DFT results

LDA run on HfCrN2 (space group P-6m2) finished: magnetization M = 0.43 Bohr magnetons per atom
GGA-PBE run on Li4Cl3Br (space group C2/m, No. 12), +3% (001) biaxial strain finished: calculated Eg (direct) = 5.509 eV
PBE0@PBE run on AuLi5Cl6 (space group R3), +2.4% uniaxial strain along [0001], other dimensions held finished: calculated bandgap energy = 4.78 eV
GGA-PBE run on TiGe2O6 (space group C222) (remark: doubtful: it includes the strain energy of another functional's geometry) finished: formation energy per atom = -1.99 eV atom⁻¹
GGA-PBEsol run on NiCuAl (space group F-43m, No. 216) finished: near-Fermi-level density of states (DOS, window half-width ≈ 0.2 eV) = 0.534 states/eV per atom, mean Fermi velocity ⟨vF⟩ = 7.157 10⁵ m/s
HSE03 run on SiS2-type beryllium chloride, (001)-plane biaxial strain: +3.6%, cell clamped out of plane finished: calculated Eg (direct) = 7.943 eV
PBEsol0 run on Cd2Zn2S3Se (space group P3m1) finished: calculated bandgap energy = 2.39 eV
MACE-MPA-0 (machine-learned potential) run on Ga5As4Sb (space group R3m, No. 160), (10-10)-plane biaxial strain: -3%, cell clamped out of plane finished: E_strained − E_unstrained = 21.39 meV/atom, mean biaxial stress (tension positive) = -4.995 GPa
r²SCAN run on InTiO3 (space group Pm-3m, No. 221), fixed LaTiO3 cell finished: calculated bandgap energy = 0.00 eV
GGA-PBE run on MnP-type nickel germanide finished: near-Fermi-level density of states (DOS, window half-width ≈ 0.2 eV) = 0.314 states/eV per atom
revTPSS run on Mg4Te3Se (space group P-43m) finished: orientationally averaged effective hole mass (harmonic average) = 0.459 m_0
LDA run on CuSbBr4 (space group P2/m, No. 10) (remark: without LO-TO splitting) finished: highest Γ-point phonon frequency = 195 cm⁻¹
GGA-PBE run on PbSbAsO6 (space group P312, No. 149), +1% (0001) biaxial strain finished: static k value = 19.4
PBE+U run on Y4MnO7 (space group C2/m) finished: formation energy per atom = -3.52 eV atom⁻¹
GGA-PBE run on LiFeC2O6 (space group R32, No. 155), under uniaxial strain of +0.75% in the [0001] direction finished: mean transverse strain ε_trans = -0.064 %
SevenNet-l3i5+D3(BJ) (machine-learned potential) run on GeSi5N8 (space group I-4), -2% biaxial strain in the (110) plane finished: E_strained − E_unstrained = 13.48 meV/atom, mean biaxial stress (tension positive) = -11.33 GPa
PBEsol+U run on CrGaS2Br2, 2D sheet finished: maximum local spin moment = 3.242 μ_B
PBE+U run on PbGeZr2O6 (space group P4/mmm, No. 123) finished: calculated bandgap energy = 1.84 eV
GGA-PBE run on SnSiF8, 2D sheet finished: ionization potential (IP) = 10.61 eV
GGA-PBEsol run on In2GaAl3N6 (space group Cm, No. 8), -0.75% (001) biaxial strain finished: electron effective mass = 0.20 m_0
PET-OMat-S (machine-learned potential) run on GST124 (GeSb2Te4) (space group I-4m2, No. 119) finished: mean atomic volume = 32.4 Å³ per atom
r²SCAN run on delta-niobium mononitride finished: mean atomic volume = 10.7 Å³ per atom [measured: volume = 10.47 Å³/atom (diffraction)]
r²SCAN run on Hf2Ta3NbC6 (space group Pm, No. 6) finished: mean atomic volume = 11.5 Å³ per atom
r²SCAN run on PdAuAg6 (space group P4/mmm, No. 123), [001] axis strained by -3%, remaining dimensions unchanged finished: mean distance to the closest neighbouring atom = 2.832 angstrom, shortest Au–neighbor distance in the first coordination shell = 2.862 angstrom, d_max from Au to its first coordination shell = 2.885 angstrom
GGA-PBE run on Pt2Pd2GeSi3 (space group Pm), +1% biaxial strain in the (001) plane finished: unit-cell edge length a = 5.749 angstrom, lattice constant b = 3.623 angstrom, c = 6.056 angstrom, theoretical density = 10.00 g/cm^3, mean distance to the closest neighbouring atom = 2.455 angstrom, shortest Si–neighbor distance in the first coordination shell = 2.418 angstrom
PET-MAD-S 1.6 (machine-learned potential) run on Pb4TeSe3 (space group Pm-3m, No. 221), under uniaxial strain of -2.4% in the [111] direction finished: E_strained − E_unstrained = 1.769 meV/atom, σ_uniaxial (tensile > 0) = -0.730 GPa
WC run on GeSSe, 2D sheet, under an in-plane biaxial strain of +2% (remark: doubtful) finished: E_vac − E_CBM = 6.31 eV
GGA-PBEsol run on orthorhombic perovskite barium titanium oxide, -1.6% (001) biaxial strain finished: mean atomic volume = 12.4 Å³ per atom [measured: unstrained BaTiO3 (Amm2): volume = 12.87 Å³/atom (diffraction)]
r2SCAN+rVV10 run on cubic ruthenium(VIII) oxide, under 1 GPa finished: electron effective mass = 2.06 m_0
r²SCAN run on Sn5SiGe6 (space group P31m, No. 157), -1% (0001) biaxial strain finished: mean atomic volume = 26.9 Å³ per atom
rVV10 run on ScInNb2S4Se4, 2D sheet, under an in-plane biaxial strain of +4% finished: calculated bandgap energy = 0.23 eV
rSCAN run on beta-Si3N4 (space group P63/m), started as P63/m finished: calculated bandgap energy = 4.99 eV [measured: Si3N4 (amorphous): band gap = 5.0 eV (stoichiometric)]